Computed values

orthorhombic BN (Fmm2), +3.6% shear strain between [001] and [010] by rVV10 (remark: without LO-TO splitting) -> top optical phonon 1323 cm-1; vs lab value: unstrained BN (hexagonal, P63/mmc): highest zone-centre phonon 1370 cm⁻¹ (Lorentz oscillator parameters from literature infrared data)